| formula | symmetry | system | experimental value | theory | result |
|---|---|---|---|---|---|
| Cu2Mn3Ti(PO4)6 | P1 | - | - | r²SCAN+U | spin splitting between the valence band edges 0.13 eV; energy of the other spin channel's band edge above the conduction band minimum 0.10 eV |
| Y2ScPt4Ga3 | P-4m2 | - | - | r2SCAN | distance between the nearest platinum and gallium atoms 2.46 Å; distance between the nearest scandium and platinum atoms 2.67 Å; distance between the nearest yttrium and gallium atoms 3.12 Å |
| GaAsS4 | P2_1/c | - | - | r²SCAN+rVV10 | mean Bader basin volume V_Bader of Ga 12.2 Å^3; mean Bader basin volume V_Bader of As 14.3 Å^3; mean Bader basin volume V_Bader of S 29.6 Å^3 |
| EuBi3O4Cl4 | Pmm2 | - | - | r²SCAN+rVV10 | number of 6p electrons per bismuth atom in filled states 1.3; mean energy of the filled bismuth 6p states measured from the valence band edge -3.37 eV; number of 2p electrons per oxygen atom in filled states 4.9; mean energy of the filled oxygen 2p states measured from the valence band edge -2.41 eV; number of 3p electrons per chlorine atom in filled states 5.5; mean energy of the filled chlorine 3p states measured from the valence band edge -1.74 eV |
| (NH4)2MoO4 | C2/m | - | - | r2SCAN | r2SCAN E_g w/o SOC 4.86 eV |
| La3Co3Cu | Cmcm | - | - | r2SCAN | mean atomic volume 20.9 Å³ per atom |
| Cs2RaBr4 | I-42d | - | - | r²SCAN+rVV10 | conduction-band effective mass 0.33 m₀ |
| KCe(CO3)(PO4) | P2_1 | - | - | r2SCAN | electron effective mass along a 26 m₀ |
| Ti5Fe4Ir | P4/mmm | 193Ir Mössbauer effect | - | r2SCAN | Ir isomer shift δ (vs. Ir metal) 1.37 mm/s |
| SrRuO3 | R-3c | - | SrRuO3 (Pnma): band gap 0 eV (a metal, no gap) | HSE06 | calculated band gap E_g 0.00 eV |
| Nb2FeIr5 | Amm2 | - | - | r2SCAN | unsigned on-site spin magnetic moment (Fe, w/ SOC) 2.81 μ_B |
| Sc2Fe3Cu | P6_3/mmc | - | - | r2SCAN | interband imaginary permittivity ε″ at 3 eV 14; interband imaginary permittivity ε″ at 5 eV 7.7 |